Simulation summary

SrNbO3 (Imma) by SevenNet-l3i5 (machine-learned potential) => volume 13.6 Å³/atom; vs lab value: SrNbO3 (Pnma): volume 13.07 Å³/atom (diffraction)
Cd5PbTe6 (C2/m) by r2SCAN meta-GGA => volume 29.1 Å³/atom
CdZnSn2O6 (R3), -1% biaxial strain in the (0001) plane by DFT (PBE) => volume 12.6 Å³/atom
CdZn2Se3 (P63mc) by Stillinger-Weber (force field) => volume 24.3 Å³/atom
HfNbC2 (R-3m) by PET-OMat-S (machine-learned potential) => volume 11.9 Å³/atom
Cs2LiSbCl6 (Fm-3m), at 4 GPa by DFT (PBE) => volume 26.3 Å³/atom
Sr2PdMgO4 (P4/mmm) by DFT (PBEsol) => volume 17.3 Å³/atom
SnGe10Si (Pm) by DFT-LDA => volume 22.9 Å³/atom
Zn2SeTe (P3m1) by DFT-LDA => volume 24.1 Å³/atom
CrSb2 (Pnn2) by DFT (PBEsol) => volume 21.9 Å³/atom; vs lab value: CrSb2 (Pnnm): volume 22.59 Å³/atom (diffraction)
Ti2HfCN2 (P3m1), -1.5% biaxial strain in the (11-20) plane by PET-OMAD-S (machine-learned potential) => volume 10.0 Å³/atom
B2 ZrRu (Pm-3m), at 6 GPa by DFT (PBEsol) => volume 16.4 Å³/atom; vs lab value: ZrRu (Pm-3m) at ambient pressure: volume 17.16 Å³/atom (diffraction)
Li5VP2O9 (I4/mcm), +0.5% biaxial strain in the (100) plane by MACE-MPA-0 (machine-learned potential) => volume 10.5 Å³/atom
TaAs (I4_1md) by SCAN => volume 17.0 Å³/atom
2H-CuAlO2 (P6_3/mmc), -3.6% biaxial strain in the (0001) plane by rigid-ion Morse (force field) => volume 9.2 Å³/atom; vs lab value: unstrained CuAlO2 (P63/mmc): volume 9.99 Å³/atom (diffraction)
Ti3Co3GeSi2 (P-62m) by MACE-MPA-0 (machine-learned potential) => volume 13.3 Å³/atom